Calculated properties

* BaSrLaHfO6 (Cm): r2SCAN formation energy -3.20 eV/atom
* 1T-TiSe2 (P-3m1), +2.4% uniaxial strain along [11-20]: PBEsol+DMFT largest lasting moment of a d shell in the paramagnet 0.000 μB, largest instantaneous moment of a d shell 1.466 μB, mass enhancement of the quasiparticles 1.095
* hexagonal SrP (P$\bar{6}$m2, No. 187): r2SCAN volume 28.9 Å³/atom; vs measured: SrP (P-62m): volume = 28.14 Å³/atom (diffraction)
* cubic K$_2$HfTeO$_6$ (Fm$\bar{3}$m, No. 225), -1.2% uniaxial strain along [001]: HSE06 calculated smallest direct gap 4.466 eV
* trigonal Sn$_3$NbGa$_2$N$_2$ (P3m1, No. 156): PBEsol (remark: without LO-TO splitting) highest zone-center phonon frequency 506 cm-1
* tetragonal MnCo$_5$Pd$_2$ (I4/mmm, No. 139): WC net magnetic moment 1.59 μB/atom
* orthorhombic Ba$_2$Cu$_2$In (Immm, No. 71): r2SCAN+SOC formation energy -0.16 eV/atom
* TlSbF4 (C2), +2% biaxial strain in the (001) plane: HSE06 lowest optical phonon at the zone centre (negative if imaginary) 37.92 cm⁻¹